Simulation summary

Q: What does SevenNet-0 (machine-learned potential) give for NbRu6Ti5 in I4/mmm?
A: The c44 is 39.63 GPa and the isotropic Poisson ratio (VRH) is 0.404.

Task: estimate the DFT (PBEsol) result for K2La2SiC3O12 in Pm.
Answer: density ρ 3.656 g cm⁻³, mean nearest-neighbor separation 1.604 Å, a-axis lattice constant 6.335 Å, b-axis length 5.292 Å, c-axis lattice parameter 8.293 Å and β (conventional cell) 90.23 °

Task: estimate the DFT (PBEsol) result for Al_Fe in CoFe in R-3m (1/16 substitution).
Answer: a-axis lattice constant 2.494 Å, c-axis lattice parameter 12.08 Å, mean dopant-site bond length (CN = 12) 2.504 Å and relative variation of the volume per atom 0.086 %

Experimentally, HfO3Sr (Pnma) has a band gap of 6.1 eV (film, spectroscopic ellipsometry).
Q: What does DFT (PBE) give for tetragonal HfO3Sr in I4/mcm?
A: The calculated direct band gap is 4.260 eV.

As measured, Mg0.5Zn0.5O (alloy, P63mc) has a band gap of 4.5 eV (film).
Task: estimate the PBE+D3(BJ) result for ordered Mg0.5Zn0.5O in R-3m.
Answer: calculated largest energy gap near the Fermi level 2.671 eV and calculated occupied-unoccupied gap 2.671 eV

Task: estimate the DFT (r2SCAN) result for KS2Sb(001) in C2/c (film 5.9 angstroms in thickness) (remark: doubtful: it includes the strain energy of another functional's geometry).
Answer: γ_surf 0.15 J m⁻²

Task: estimate the AM05 result for P substituting for Te in RhTe2 in Pa-3 (1 in 16) (remark: doubtful: it includes the strain energy of another functional's geometry).
Answer: energy of substitution 0.10 eV

Q: What does PBE+D3(BJ) give for an isolated sheet of BrClO2V2 in Pmm2 (2-layer slab) (remark: doubtful)?
A: The workfunction is 4.91 eV.

Task: estimate the MACE-MPA-0 (machine-learned potential) result for B2CaN6Zn5 in I4/mmm (remark: doubtful: the cell and its end members may not have kept one structure).
Answer: ΔH_mix relative to Ca3BN3 (P4/mmm) and Zn3BN3 (P4/mmm) 61.44 meV atom⁻¹

Q: What does DFT (PBEsol) give for neutral Li_i in AlGa2O6Sc in Cm (30-atom supercell)?
A: The maximum host-atom displacement is 0.309 Å.

Task: estimate the DFT (PBEsol) result for TiMoCo in Ima2 (remark: without LO-TO splitting).
Answer: highest optical phonon frequency at Γ 353 1/cm

When Bi2Se3 (tetradymite-type layered, R-3m) is measured, the optical gap is 0.63 eV (few layers, film, 3 layers, optical absorption).
Q: What does HSE06@PBE give for a sheet of rhombohedral Bi2Se3 in R-3m (2 layers)?
A: The calculated direct band gap is 0.993 eV.

Task: estimate the SevenNet-l3i5 (machine-learned potential) result for Ge3STe2(010) in Cm (film 8.1 angstroms in thickness).
Answer: γ_surf 0.22 J m⁻²

Q: What does DFT (PBEsol) give for orthorhombic Cu2GeSe3(100) in Imm2 (film 4.0 angstroms in thickness)?
A: The ionisation energy is 4.76 eV.

Q: What does SevenNet-l3i5 (machine-learned potential) give for neutral In_Sc (site 1 of 2) in In3N7Sc4 in C2/m (supercell size: 28 atoms, reference: pure elements)?
A: The energy of formation is 4.50 eV.

Task: estimate the DFT (PBE) result for CsCl-type RuSc.
Answer: density of states within about 0.2 eV of the Fermi energy 0.965 states/eV per atom and Fermi-surface average of v_F 4.977 10⁵ m/s